DFT results

GGA-PBEsol gives Ni2CoY4KC9 (Pmn2_1) a volume of 14 Å³/atom.

r2SCAN+rVV10 gives Ta4C2N (P-3m1) a volume of 12 Å³/atom.

r²SCAN gives Sc5Zr4N10 (scandium zirconium nitride) (C2/m) a volume of 12 Å³/atom.

r²SCAN predicts that WC-type TaC (P-6m2) has a volume of 12 Å³/atom. Experiment gives TaC (Fm-3m) a volume of 11.04 Å³/atom (diffraction).

r²SCAN gives La2Th2O7 (lanthanum thorium oxide) (R-3m) a volume of 15 Å³/atom.

r²SCAN predicts that Ti9Zn3Ga2C4 (P-6m2) has a volume of 14 Å³/atom.

r²SCAN predicts that RaAcFe2O5 (P4/mmm) has a volume of 14 Å³/atom.

r2SCAN+rVV10 predicts that Al2Si3C4O (P2_1) has a volume of 11 Å³/atom.

r²SCAN gives Y2O4 (P2_1/c) a volume of 13 Å³/atom.

r2SCAN+rVV10 predicts that LaOBr (P4/nmm) has a volume of 21 Å³/atom. Experimentally, it has a volume of 21.07 Å³/atom (diffraction).

r²SCAN predicts that Hf6PtSb2 (hafnium platinum antimonide) (P-62m) has a volume of 21 Å³/atom.

r²SCAN gives the Mg-Hf-Os compound MgHf2Os (Fm-3m) a volume of 18 Å³/atom.

r²SCAN gives W2ReC3 (tungsten rhenium carbide) (P-6m2) a volume of 10 Å³/atom.

r²SCAN gives Sc6Mg2N (Fm-3m) a volume of 21 Å³/atom.

r²SCAN gives Ta2InBiY2O12 (P2/c) a volume of 13 Å³/atom.

r²SCAN gives DyB2C (P4_2/mbc) a volume of 11 Å³/atom.